Simulation summary

At the PBEsol level, ordered Mg0.5Zn0.5O (P3m1) (-1.5% equibiaxial strain in (0001)) shows a cell volume per atom of 11.7 Å3/atom. According to PBE, ordered NbAs0.5P0.5 (Cm) (uniaxial [100] strain of -4.5%, laterally clamped) has a DOS within ~0.4 eV of E_F of 0.257 states/eV per atom. At the PET-MAD-S 1.6 (machine-learned potential) level, MoRu11 (R32) shows a cell volume per atom of 13.7 Å3/atom. According to WC, CrFeZn2 (P4/mmm) (remark: not the ground state) has a total magnetic moment per atom of 1.25 μB per atom. At the HSE06 level, Ba2CsAsBr2 (P-6m2) (+0.75% equibiaxial strain in (0001)) shows a calculated energy band gap of 1.52 eV. At the PBEsol level, IrRuSi4 (P4/mmm) (cell parameters taken from RuCoSi4) shows a DOS within ~0.2 eV of E_F of 0.486 states/eV per atom. According to PBEsol, Ga5InAs6 (Pmm2) (+2.25% [001]/[100] shear strain) (remark: doubtful: the gap is so narrow that the bands may be crossed or inverted) has a calculated energy band gap of 0.12 eV. According to PW91, ordered Cd0.5Zn0.5Te (P-4m2) (-3% equibiaxial strain in (001)) has an electron effective mass of 0.07 m_0. At the PET-MAD-S 1.6 (machine-learned potential) level, alpha-Ta5Si3 (I4/mcm) (+0.5% biaxial strain in the (110) plane) shows a cell volume per atom of 15.9 Å3/atom. Measurements on unstrained Ta5Si3 (I4/mcm) find a volume of 15.44 Å³/atom (diffraction). At the optB88-vdW level, Ge2Bi2Te5 (Cm) (+3% biaxial strain in the (010) plane) shows a total energy per atom referenced to zero strain of 10.21 meV per atom and a ⟨σ_∥⟩ (tension positive) of 1.423 GPa. According to LDA, SnHf3O8 (P-43m) (external pressure of 2.5 GPa) has a calculated energy band gap of 4.06 eV. According to PBE0@PBE, ordered Sn0.25Ge0.75S (Pm) has a calculated energy band gap of 2.03 eV. Experimentally, Sn0.25Ge0.75S (Pnma) has a band gap of 1.4 eV (nanostructure, diffuse reflectance). According to PBEsol, ordered Hf0.75Zr0.25Mo2 (R3m) ((0001) plane strained biaxially by +1.6%, remaining dimensions unchanged) has an average distance from each atom to its closest neighbor of 2.816 Å, a shortest Hf–neighbor distance in the first coordination shell of 3.110 Å and a distance from Hf to its farthest first-shell neighbor of 3.296 Å. According to SevenNet-l3i5 (machine-learned potential), Ru2BaSrO6 (I-42m) has an E_f of -1.72 eV atom⁻¹. At the PBE level, Ga5InP6 (Cm) (remark: doubtful) shows a static relative permittivity of 13.3. At the PET-OMAD-S (machine-learned potential) level, ZrTiWSi6 (P2) shows a G_VRH of 109.3 GPa, an aggregate Young's modulus Y (VRH) of 266.0 GPa, a Hill-averaged Poisson ratio of 0.216, a longitudinal wave velocity of the polycrystalline aggregate of 6.916 km s⁻¹, a transverse acoustic velocity v_T in polycrystalline form of 4.162 km s⁻¹ and a Debye temperature from elastic wave velocities of 563.7 K. At the r2SCAN+rVV10 level, W3MoS4Se4 (Pm) (+1.5% uniaxial strain along [010], other dimensions held) shows a hole eff. mass (directional harmonic avg.) of 0.711 m_0. According to PW91, ordered Hf0.75Zr0.25O2 (I-42m) (-3% strain applied along the [001] axis) has an electron effective mass of 0.75 m_0. According to r2SCAN, Co2FeCrN4 (Cm) (-0.5% equibiaxial strain in (001)) has a cell volume per atom of 9.5 Å3/atom. According to PBEsol, BaFe2PAs (I4mm) has a cell volume per atom of 18.2 Å3/atom. At the PBE level, Ni2Ti2N3F3 (R3) (+2% biaxial strain in the (0001) plane, other dimensions held) shows a maximum spin magnetic moment on a single atom of 1.361 Bohr magnetons, a total energy per atom referenced to zero strain of 9.122 meV per atom and a ⟨σ_∥⟩ (tension positive) of 6.559 GPa. At the rev-vdW-DF2 level, RePdSe2Te2 (Pm) shows a DOS within ~0.2 eV of E_F of 0.549 states/eV per atom. According to PBE+D3(BJ), SnPbAs2 (R3m) (-1.6% equibiaxial strain in (0001)) has a total energy per atom referenced to zero strain of 4.480 meV per atom and a ⟨σ_∥⟩ (tension positive) of -1.237 GPa. At the PET-OMat-S (machine-learned potential) level, CoPb (Pm-3m) shows a C11 of 134.4 GPa, a C12 of 59.82 GPa and a C44 of -8.32 GPa. At the TPSS level, L12 MnNi3 (Pm-3m) (remark: doubtful) shows a ⟨v_F⟩ of 2.622 10⁵ m/s. At the PBEsol level, Li3RuC4 (Immm) shows a wavenumber of the lowest-lying optical phonon at the Brillouin zone centre (negative if imaginary) of 167.7 cm⁻¹. According to PBEsol, Ni3PtGeSi3 (Pm) (+1.5% equibiaxial strain in (010)) has a distance from Ge to its farthest first-shell neighbor of 2.504 Å and a strain perpendicular to the (010) plane of -1.957 %. At the r2SCAN level, Zr2Al2O7 (C2/m) shows a cell volume per atom of 12.5 Å3/atom. At the PBE level, L12 PtFe3 (Pm-3m) (external pressure of 3 GPa) shows a total magnetic moment per atom of 2.11 μB per atom. In the lab, PtFe3 (Cu3Au type, Pm-3m) at ambient pressure shows a saturation moment per atom of 2.24 μB (0 K, ordered state). According to GLLB-SC, cubic perovskite BZO (external pressure of 1.5 GPa) has a calculated energy band gap of 6.15 eV. Experiment gives BaZrO3 (cubic perovskite, Pm-3m) at ambient pressure a band gap of 4.8 eV (powder, UV-visible spectroscopy). According to PBEsol, Nb3Mo3Co7 (R3m) has a DOS within ~0.4 eV of E_F of 1.161 states/eV per atom. According to LDA, rock-salt strontium monotelluride ((001) plane strained biaxially by +1.6%, remaining dimensions unchanged) has a hole eff. mass (directional harmonic avg.) of 0.318 m_0, a total energy per atom referenced to zero strain of 5.486 meV per atom and a ⟨σ_∥⟩ (tension positive) of 1.542 GPa.